In the lab, HgS (P3121) shows an electronic permittivity of 8.4 (along c, optical measurement below the gap). With DFT-r2SCAN, we obtain for cinnabar (HgS) (P3121) an electronic part of the relative permittivity (εel) of 7.65.
Calculations on Ra2BaI3F3 (Pmmn) with DFT-r2SCAN yield an electronic part of the relative permittivity (εel) of 3.42, a lowest optical phonon frequency of 34 cm^-1 and a highest phonon frequency of 289 cm^-1.
With DFT-PBEsol, we obtain for TiGeO4 (P2/c) an electronic part of the relative permittivity (εel) of 6.10, a lowest Γ-point optical vibrational wavenumber of 162 cm^-1, a highest zone-centre vibrational frequency including the LO shift of 789 cm^-1 and an average polar-mode frequency ⟨ω⟩ of 265 cm^-1.
Calculations on LiBaIrH6 (R3m) with DFT-r2SCAN yield an electronic part of the relative permittivity (εel) of 3.54, a lowest Γ-point optical vibrational wavenumber of 93 cm^-1 and a highest zone-centre vibrational frequency including the LO shift of 2072 cm^-1.
With DFT-r2SCAN, we obtain for orthorhombic aluminium oxyiodide (AlOI) (No. 59) an electronic part of the relative permittivity (εel) of 4.18.
Calculations on Hg2SiTe4 (I-4) with DFT-r2SCAN yield an electronic part of the relative permittivity (εel) of 11.38.
Calculations on wolframite-type ScTaO4 (P2/c) with DFT-r2SCAN yield an electronic part of the relative permittivity (εel) of 4.66, a lowest Γ-point optical vibrational wavenumber of 116 cm^-1 and a highest zone-centre vibrational frequency including the LO shift of 835 cm^-1.
With DFT-r2SCAN, we obtain for rhombohedral PtSnSe (platinum tin selenide) (No. 146) an electronic part of the relative permittivity (εel) of 20.71, a lowest Γ-point optical vibrational wavenumber of 82 cm^-1 and a highest zone-centre vibrational frequency including the LO shift of 218 cm^-1.
With DFT-r2SCAN, we obtain for NaNdTi2O6 (Pmc21) an electronic part of the relative permittivity (εel) of 5.43, a lowest optical phonon frequency of 100 cm^-1, a highest zone-centre vibrational frequency including the LO shift of 881 cm^-1 and a frequency of Na vibrating in phase with its periodic images of 177 cm^-1.
Calculations on monoclinic tantalum oxide dichloride (TaOCl2) (No. 12) with HSE06+D3 yield an electronic part of the relative permittivity (εel) of 4.60, a lowest Γ-point optical vibrational wavenumber of 65 cm^-1, a highest zone-centre vibrational frequency including the LO shift of 888 cm^-1, a total width of the hyperbolic bands of 614 cm^-1 and a frequency of the softest polar mode of 95 cm^-1.
Calculations on hexagonal Ba2MgCl6 (barium magnesium chloride) (No. 189) with DFT-r2SCAN yield an electronic part of the relative permittivity (εel) of 3.30.
Calculations on monoclinic Pb2RhF7 (lead rhodium fluoride) (No. 14) with DFT-r2SCAN yield an electronic part of the relative permittivity (εel) of 3.40, a lowest Γ-point optical vibrational wavenumber of 36 cm^-1, a highest zone-centre vibrational frequency including the LO shift of 551 cm^-1 and a reciprocal effective permittivity for polarons (1/ε∞ − 1/ε0) of 0.241.